Calculations on Rb3BAs2 in C2/c (strained +1.8% in shear between [001] and [010]) with B3PW91 yield a calculated smallest direct gap of 2.896 eV.
With DFT (PBEsol), we obtain for InHCl in Immm (fixed InHBr cell) a calculated smallest direct gap of 1.974 eV.
Calculations on Zn4MgSSe4 in I-4m2 with DD-r2SCANH yield a calculated smallest direct gap of 3.217 eV.
When unstrained Cd4HgTe5 (alloy, F-43m) is measured, the band gap is 1.05 eV (300 K, optical transmission). With HSE06 hybrid DFT, we obtain for Cd4HgTe5 (cadmium mercury telluride) in R3m (strained +3% in shear between [11-20] and [0001]) a calculated smallest direct gap of 0.950 eV, an energy relative to the unstrained cell of 1.295 meV/atom and a shear stress of 0.392 GPa.
With DD-RSH-CAM, we obtain for HfThCl8 (hafnium thorium chloride) in I-4m2 (+1.5% equibiaxial strain in (110), other strain components zero) a calculated smallest direct gap of 5.908 eV.
Calculations on CdSn2I6 in C2/m (+1% uniaxial strain along [100]) with r2SCAN+SOC yield a calculated smallest direct gap of 2.082 eV.
In the lab, Cs2AgBiBr6 (Fm-3m) shows a smallest direct gap of 2.5 eV (film, optical absorption). Calculations on Cs2AgBiBr6 in Fm-3m with HSE03 yield a calculated smallest direct gap of 3.061 eV.
With DD-r2SCANH, we obtain for Al2WO6 (aluminum tungsten oxide) in P-31m (-1.2% (0001) biaxial strain) a calculated smallest direct gap of 5.025 eV.
With r2SCANh, we obtain for BaCa3Te4 (barium calcium telluride) in Pm-3m (fixed BaSr3Te4 cell) a calculated smallest direct gap of 2.676 eV.
With DFT (PBEsol), we obtain for Cu2MgGeTe4 in I-42m (P = 4 GPa) a calculated smallest direct gap of 0.251 eV.
With r2SCAN meta-GGA, we obtain for Hf2CN4 in P-3m1 ([0001] axis strained uniaxially by -2%) a calculated smallest direct gap of 2.975 eV.
Calculations on Ca2Pb2IBr7 in Cm with HSE06+D3(BJ) yield a calculated smallest direct gap of 3.975 eV, a hole mass (harmonic mean over directions) of 0.664 m_e, a shear modulus (Hill average) of 8.77 GPa, a Young's modulus (Hill average) of 22.54 GPa and a Poisson's ratio (Hill average) of 0.285.
Calculations on InGa3AlAs5 (indium gallium aluminum arsenide) in R3m with HSE06 hybrid DFT yield a calculated smallest direct gap of 0.908 eV.
As measured, CdGa2Se4 (I-4) has a smallest direct gap of 2.5 eV (photoconductivity). Calculations on CdGa2Se4 in P-42m with DD-r2SCANH yield a calculated smallest direct gap of 2.306 eV.
With PBE0, we obtain for Ge7S5SeTe in R3m (remark: doubtful: it relaxed to a cell whose proportions differ from the given one's by over 8%) a calculated smallest direct gap of 1.478 eV.
Calculations on SrHOI in P6_3mc with B3LYP+SOC yield a calculated smallest direct gap of 4.637 eV.
Calculations on PbZn3S4 (lead zinc sulfide) in P-43m (fixed HgZn3S4 cell) with DD-r2SCANH yield a calculated smallest direct gap of 2.725 eV.
Calculations on LiCuS (lithium copper sulfide) in P6_3/mmc with r2SCANh yield a calculated smallest direct gap of 2.118 eV.
Measurements on unstrained ZnO (P63mc) find a band gap of 3.37 eV (powder, 10 K, photoluminescence). Calculations on ZnO (zinc oxide) in R3m ([0001] axis strained uniaxially by +3%) with TASK yield a calculated smallest direct gap of 1.994 eV.
Calculations on Mg2CuAlSe4 in I-42m with r2SCAN meta-GGA yield a calculated smallest direct gap of 1.937 eV.
Calculations on KAl2NbO6 in C2/m with HSE06 hybrid DFT yield a calculated smallest direct gap of 4.873 eV.
Calculations on Sc6AlN7 in Immm with HSE06 hybrid DFT yield a calculated smallest direct gap of 1.456 eV.
Calculations on SnPbTi2O6 (tin lead titanium oxide) in P4mm with DD-RSH-CAM+SOC yield a calculated smallest direct gap of 3.620 eV.
With HSE06+D3, we obtain for Bi4P2S3 in P-3m1 (fixed Bi4As2S3 cell) a calculated smallest direct gap of 1.242 eV.